CaSiN2 (space group I-42d) by r²SCAN => mean atomic volume 12.0 Å³/atom [experiment: CaSiN2 (Pbca): volume 12.11 Å³/atom (150 K, diffraction)]